First-principles data

According to HSEsol, ordered Cs1.875Na0.125PdI2Cl4 (C2) has a volume of 32.7 Å³ per atom. At the r2SCAN level, Li2Zn5As4 (P-42m) shows a volume of 18.4 Å³ per atom. According to HSE06, Bi4Ga5Rh3O18 (P2) has a calculated bandgap of 2.43 eV. At the HSE06 level, V2Mo2O11 (Pmmn) shows a calculated bandgap of 1.81 eV. At the r2SCAN+rVV10 level, a neutral Te vacancy in Li13AlSi2Te4 (P-4m2) shows a total magnetic moment difference (cell with one vacancy minus perfect cell) of 0.00 Bohr magnetons. At the r2SCAN level, Ti4Ta2C4As3 (P-6m2) shows a magnetic moment per atom of 0.00 Bohr magnetons per atom. According to r2SCAN, the (203) surface of La3CAs (Pnma) has a work function Φ of 2.83 eV. According to r2SCAN, TbFeSi2 (P2_1/m) has a ΔHf of -0.64 eV/atom. At the r2SCAN level, the (0001) surface of TaIr3Pd2 (P-3m1) shows a surface energy per unit area of 1.50 J m-2. At the r2SCAN level, the (100) facet of Ag2HgSiSe2S2 (C2) shows a surface energy per unit area of 0.26 J m-2. According to r2SCAN, La4MgSi4 (Pnma) has a volume of 26.2 Å³ per atom. At the r2SCAN+U level, Na2CoSiO4 (Pc) shows a volume of 12.6 Å³ per atom. According to PBEsol, ScZr3C3Br2 (P2/m) has a ΔHf of -1.18 eV/atom. At the DD-RSH-CAM with spin-orbit coupling level, SrLu2Ga2OS6 (P312) shows a calculated DD-RSH-CAM Eg(min. direct) − Eg(fundamental) of 0.30 eV. According to HSE06, AgCu2Ga3O6 (P63/mmc) has a calculated smallest direct gap of 3.18 eV, a calculated Eg (with SOC) of 1.81 eV, a density of 6.59 g/cm3 and a ΔE vs. competing phases of 29 meV per atom. According to r2SCAN+U, Co8UO4(SO4)7 (Cmm2) has a bulk elastic modulus of 77 GPa. According to r2SCAN, KGdOF2 (Pnma) has a magnetic moment per atom of 0.00 Bohr magnetons per atom. At the r2SCAN+rVV10 level, the (1-10) facet of Ca5YWO5NF6 (P1) shows a surface energy per unit area of 0.93 J m-2. According to r2SCAN+U, V2MoO7 (Pa-3) has a shear modulus of elasticity of 33 GPa and a Young's modulus E of 86 GPa. According to r2SCAN, Sc8Hf2N9 (R-3m) has a magnetic moment per atom of 0.00 Bohr magnetons per atom. At the r2SCAN level, the (101) facet of ZrCuSi (Pnma) shows a work function Φ of 3.46 eV. At the r2SCAN+rVV10 level, Li4ZnGe2Te3S4 (C2) shows a ΔHf of -0.81 eV/atom. According to r2SCAN+rVV10, lutetium oxysulfide (P-3m1) has a volume of 15.2 Å³ per atom. According to rev-vdW-DF2, lead selenide (Cmcm) has a volume of 28.8 Å³ per atom. In the lab, PbSe (Fm-3m) shows a volume of 28.67 Å³/atom (298 K, diffraction).